[r²SCAN+rVV10] Cu5Ti2I13 (space group P1): calculated band gap = 0.4 eV
[r2SCAN] Ag2CdFe2S5 (space group Cmc21): density = 4.59 g/cm³, energy above competing phases = 32 meV/atom, cohesive energy = 3.58 eV/atom
[r2SCAN] CaGa4 (space group C2/m): volume = 20 Å³/atom
[r2SCAN] ZnCo4O5 (space group I-4): spin polarisation of a current along its best direction = 0.0 %, largest altermagnetic splitting = 0.00 eV, mean altermagnetic splitting = 0.000 eV, lead of the best altermagnetic order over the best other = 0.0 meV per magnetic atom
[r²SCAN+U] LiFe(AsO4)(OH) (space group P-1): energy of formation = -1.7 eV/atom
[r2SCAN] EuFeO2 (space group P4/mmm): density = 7.74 g/cm³, cohesive energy = 5.41 eV/atom, states at Fermi level = 0.55 per eV per atom
[the Hubbard-I limit (on PBEsol, with multiplets scaled to measurement)] SmBiPo (space group P4/nmm): height of the empty 4f level above the Fermi level = 1.00 eV, valence of the lanthanide in the Hubbard-I limit = 3
[r²SCAN+rVV10] vanadium pentoxide (space group C2/m): calculated band gap = 2.6 eV; vs observed: V2O5 (Pmmn): band gap 2.34 eV